DFT results

[r2SCAN] LaY3Sb2Se2 (Pm), -1.5% biaxial strain in the (100) plane, other dimensions held: mean distance to the nearest neighbour = 2.957 Å, shortest distance from Sb to its first shell of neighbours = 3.003 Å, longest distance from Sb to its first shell of neighbours = 3.120 Å
[vdW-DF2] CuF2 (Cmce): magnetic moment = 0.33 μB/atom
[r2SCAN+SOC] Cu2HgPbSSe3 (Cm): density of states within about 0.2 eV of the Fermi level = 0.238 states/eV per atom
[PET-OMAD-S (machine-learned potential)] TaZr3Mo3Al (R3): lowest optical phonon at the zone centre (negative if imaginary) = 108.7 cm⁻¹
[BLYP+D3] HgO (P3221), +3% biaxial strain in the (11-20) plane: volume = 17.0 Å³/atom [measured: unstrained HgO (Imm2): volume = 16.13 Å³/atom (diffraction)]
[HSE06] VP4 (C2/c), -1.6% biaxial strain in the (100) plane: volume = 15.0 Å³/atom
[PBEsol+DMFT] Sr2CrO2Cl2 (I4/mmm) (remark: not the ground state): computed band gap = 2.81 eV
[optB88-vdW] LaScGa2 (P4/mmm): volume = 22.7 Å³/atom